DFT results

Formula, Space group, System, Functional, Remark, Result, measured
Mg3Ni2Sn, "Fd-3m, #227", -, r2SCAN+rVV10, -, bulk modulus 87 GPa, -
Si3PH, P3m1, -, r2SCAN+rVV10, -, formation energy 0.00 eV per atom, -
Ba2LaIn4B4N4, "P-6m2, #187", -, DFT (PBEsol), -, "mean linear thermal expansion at 300 K in the full quasi-harmonic approximation by PBEsol 16.8 10⁻⁶/K; share of the positive part of the expansion at 300 K that modes with a negative Grüneisen parameter cancel, by PBEsol 0.00 %; lowest thermal expansion in any direction at 300 K by PBEsol -0.7 10⁻⁶/K; highest thermal expansion in any direction at 300 K by PBEsol 43.9 10⁻⁶/K", -
ilmenite CdTiO3, "R-3, #148", -, DFT (PBEsol), -, formation energy -2.34 eV per atom, "formation enthalpy = -1231 kJ/mol, or -2.551 eV/atom (298 K, Barin's thermochemical tables)"
SmOBr, "P4/nmm, #129", -, r2SCAN meta-GGA, -, density 6.26 g/cm³; energy above competing phases -128 meV/atom, density = 6.616 g/cm³
Mg3HgSe3S, R3m, -, r2SCAN+rVV10, -, bulk modulus 53 GPa, -
LaPd5Sb, R-3, (0001) surface, "RPA, on RPBE's structures", -, adsorption energy of H in the RPA -0.60 eV; adsorption energy of CO in the RPA -1.19 eV; adsorption energy of H less that of CO in the RPA 0.59 eV, -
CdGeN2, "I-42d, #122", -, r2SCAN+rVV10, -, density 6.84 g/cm³; cohesive energy 3.90 eV/atom, -
Na2Mo2O7, "C2/m, #12", -, r2SCAN meta-GGA, -, density 3.36 g/cm³; cohesive energy 5.21 eV/atom, "Na2Mo2O7 (orthorhombic, Cmce): density = 3.53 g/cm³"
pyrochlore Ca2Sb2O7, -, "ion: Cu, by: interstitial, directions: 1", "HSE06 (on a learned potential's structures, which DFT didn't relax again where its forces were small, with any size correction from that potential's own relaxations, and in HSEsol's lattice)", -, "migration barrier for interstitial Cu along the easiest path, by HSE06 2.44 eV", -
CsRbBa3IrTa3O13, Amm2, -, HSE06 hybrid DFT, -, calculated band gap 1.64 eV, -
Gd13Sc3O24, R-3, site: Gd1, "PBEsol, at the ground state's structure", -, estimated depth of Ce³⁺'s 5d level below the conduction band 0.84 eV, -
MgV2O6, C2/m, -, PBE0, -, calculated least direct gap 5.25 eV; density 3.10 g/cm³; energy above competing phases 22 meV/atom, -
ScFe4Si2, Pnnm, -, r2SCAN meta-GGA, -, magnetic moment 0.00 μB per atom, -
SbB4As3O16, "I-4, #82", -, r2SCAN meta-GGA, -, shear modulus 39 GPa; Young's modulus 95 GPa, -
B144O23S, P3m1, no spin, r2SCAN meta-GGA, -, formation energy -0.72 eV per atom, -
Cs8PdI6 (312), "I4/mmm, #139", -, r2SCAN+rVV10, -, surface energy 0.22 J/m², -
KSr4Ti2Ta6Ru16Sn8, "I4mm, #107", -, r2SCAN+rVV10, -, elongation of the equilibrium shape 1; flatness of the equilibrium shape 7.23; share of the equilibrium shape on its main form of face 78 %; mean surface energy of the equilibrium shape 0.58 J/m²; formation energy of a 5 nm particle -0.302 eV per atom, -
Sc2MgC, P3m1, -, r2SCAN meta-GGA, -, volume 19.4 Å³ per atom, -
Pd3In2P (010), "Cmcm, #63", -, RPBE, "on (010), O next to In, H to P", barrier to splitting gaseous H2O in RPBE 0.56 eV; barrier to splitting adsorbed H2O in RPBE 0.80 eV; transition-state energy for splitting H2O in RPBE 0.56 eV; energy of H2O's fragments side by side in RPBE -0.10 eV, -
TiVSbO6, "Pca21, #29", -, r2SCAN+U, the magnetic order is undecided, magnetic moment 0.00 μB per atom, -
Sc2Nb2F13, P-1, (100) surface, r2SCAN meta-GGA, -, surface energy 0.65 J/m², -
Dy5Ga3O12, "Ia-3d, #230", -, "a learned potential, on slabs that it relaxed and DFT didn't", -, "mean surface energy of the equilibrium shape, from slabs that a learned potential relaxed and DFT didn't 1.52 J/m²; share of the equilibrium shape on its main form of face, from slabs that a learned potential relaxed and DFT didn't 85 %; flatness of the equilibrium shape, from slabs that a learned potential relaxed and DFT didn't 1; elongation of the equilibrium shape, from slabs that a learned potential relaxed and DFT didn't 1; sphericity of the equilibrium shape, from slabs that a learned potential relaxed and DFT didn't 0.96", -
KIrTe3, "P21/m, #11", -, r2SCAN+rVV10, -, density 6.64 g/cm³; energy above competing phases 116 meV/atom; cohesive energy 3.71 eV/atom; states at Fermi level 0.23 per eV per atom, -
Ir2Pt2Ga3Ge4, "R-3m, #166", -, r2SCAN meta-GGA, -, formation energy -0.40 eV per atom, -
TiV2C2, "R-3m, #166", "neutral v_C, carbon chemical potential at its upper limit", DFT-LDA, -, formation energy 2.45 eV, -
K3Al3Sb4, "Pnna, #52", -, r2SCAN meta-GGA, -, calculated band gap 1.25 eV, -
Ti3W2NiCu3, "I4mm, #107", -, "phonons alone in r2SCAN, at 300 K", -, mean free path of electrons at 300 K in r2SCAN 7.5 nm, -
monoclinic Ga2S3, -, P_S, "the study of a defect (r2SCAN, against HSE06's band edges)", -, "defect's formation energy in mid-gap, under the growth that favours it 1.26 eV", -
BP, R3m, -, HSE06 hybrid DFT, -, calculated least direct gap 3.80 eV; density 3.00 g/cm³, "BP (F-43m): smallest direct gap = 4.25 eV (film, photo- and electroreflectance); BP (cubic, F-43m): density = 2.97 g/cm³"
BiHfTaO6, "P312, #149", -, r2SCAN meta-GGA, -, volume 13.7 Å³ per atom, -
Li2TlCa4InO8 (100), "I4mm, #107", against: TiO2, band alignment in G0W0 (on r2SCAN's bands), a learned potential puts a cut that couldn't be used 0.09 J/m² lower, ionisation energy by G0W0 5.15 eV; electron affinity by G0W0 3.98 eV; barrier for electrons from rutile TiO2 by G0W0 at the most stable face 0.80 eV; barrier for holes from rutile TiO2 by G0W0 -3.02 eV; limiting barrier from rutile TiO2 by G0W0 -3.02 eV, -